Within r²SCAN, Nb2AsP (space group Pc, monoclinic) is found to have a mean atomic volume of 17 Å3/atom.

GeSi2O6 (space group C222, orthorhombic) (at 3 GPa) was studied in GGA-PBE, where its mean atomic volume equals 14 Å3/atom.

LiLaTa2O7 (space group I-4m2) was studied in r²SCAN, where its mean atomic volume equals 13 Å3/atom.

D03 Cu3Al was studied in GGA-PBE, where its mean atomic volume equals 13 Å3/atom.

HfSnO4 (space group P-4m2, tetragonal) (at 3 GPa) was studied in r²SCAN, where its mean atomic volume equals 11 Å3/atom.

Within GGA-PBE, La2CoNi (space group R3m, rhombohedral) (at 6 GPa) is found to have a mean atomic volume of 22 Å3/atom.

Within DFT-LDA, GeSi2N4 (space group Pm, monoclinic) is found to have a mean atomic volume of 11 Å3/atom.

Within r2SCAN+D3(BJ), W4Se3Te5 (space group Pm, monoclinic) (+1.5% biaxial strain in the (001) plane) is found to have a mean atomic volume of 25 Å3/atom.

Experiment gives unstrained Cs2PdF6 (Fm-3m) a volume of 20.25 Å³/atom (diffraction). Within WC, Cs2PdF6 (space group Fm-3m) (+2% uniaxial strain along [111]) is found to have a mean atomic volume of 19 Å3/atom.

PdCo2 (space group P-3m1, trigonal) was studied in PET-OMat-S (machine-learned potential), where its mean atomic volume equals 13 Å3/atom.

Measurements on ZnSe (F-43m) find a volume of 22.55 Å³/atom (diffraction). Within Stillinger-Weber (force field), sphalerite zinc selenide is found to have a mean atomic volume of 23 Å3/atom.

Within PET-MAD-S 1.6 (machine-learned potential), SrMg2N2 (space group P-3m1, trigonal) is found to have a mean atomic volume of 14 Å3/atom.

Ti4C2Ge (space group R3m) was studied in DFT-LDA, where its mean atomic volume equals 14 Å3/atom.

RuRh (space group C2/m, monoclinic) (-1.6% biaxial strain in the (100) plane) was studied in PET-MAD-S 1.6 (machine-learned potential), where its mean atomic volume equals 13 Å3/atom.

SnGe5 (space group P3m1, trigonal) was studied in MACE-MPA-0 (machine-learned potential), where its mean atomic volume equals 25 Å3/atom.

RuSi2 (space group Fm-3m, cubic) was studied in rSCAN, where its mean atomic volume equals 15 Å3/atom.

Measurements on unstrained CuAlS2 (I-42d) find a volume of 18.57 Å³/atom (diffraction). Within GGA-PBE, chalcopyrite CuAlS2 (space group I-42d) (+3% uniaxial strain along [100]) is found to have a mean atomic volume of 19 Å3/atom.

Within r²SCAN, MgB2H8 (space group P42nm, tetragonal) (+1% biaxial strain in the (100) plane) is found to have a mean atomic volume of 9 Å3/atom.

MgZrCl3 (space group Cmcm, orthorhombic) was studied in GGA-PBEsol (remark: doubtful: a missing or small moment may come from starting with too little spin, or none), where its mean atomic volume equals 20 Å3/atom.

Sc2Ge3Se6 (space group R3m, rhombohedral) was studied in rev-vdW-DF2, where its mean atomic volume equals 24 Å3/atom.

Within GGA-PBE, LaPb2NbO6 (space group P4/mmm, tetragonal) is found to have a mean atomic volume of 17 Å3/atom.

PbCaHf2O6 (space group P4/mmm) was studied in DFT-LDA, where its mean atomic volume equals 13 Å3/atom.

Within MACE-MPA-0 (machine-learned potential), Ti2CSi (space group R-3m, rhombohedral) (-0.75% biaxial strain in the (10-10) plane) is found to have a mean atomic volume of 13 Å3/atom.

LiSbTe2 (space group Pmma, orthorhombic) was studied in DFT-LDA, where its mean atomic volume equals 27 Å3/atom.

In the lab, unstrained ZnS (F-43m) shows a volume of 19.78 Å³/atom (diffraction). zinc-blende ZnS (space group F-43m, cubic) (+0.5% biaxial strain in the (001) plane) was studied in Stillinger-Weber (force field), where its mean atomic volume equals 20 Å3/atom.

TaRe (space group Cmmm, orthorhombic) was studied in GGA-PBEsol, where its mean atomic volume equals 16 Å3/atom.

Within PET-OMat-S (machine-learned potential), InAlPSb (space group Pmm2, orthorhombic) is found to have a mean atomic volume of 28 Å3/atom.

Within rev-vdW-DF2, SnPd4Te5Se5 (space group P3m1, trigonal) (-1.5% uniaxial strain along [1-100]) is found to have a mean atomic volume of 23 Å3/atom.

Within GGA-PBEsol, RhCo (space group P3m1, trigonal) is found to have a mean atomic volume of 12 Å3/atom.

Within GGA-PBEsol, TaNb3Se6 (space group Pm, monoclinic) (+1% biaxial strain in the (001) plane) is found to have a mean atomic volume of 20 Å3/atom.

Within GGA-PBEsol, Ni4GeSi (space group Pmc21, orthorhombic) (-2.4% biaxial strain in the (100) plane) is found to have a mean atomic volume of 11 Å3/atom.

Within bond-order (force field), CdZn2Te3 (space group C2221, orthorhombic) is found to have a mean atomic volume of 29 Å3/atom.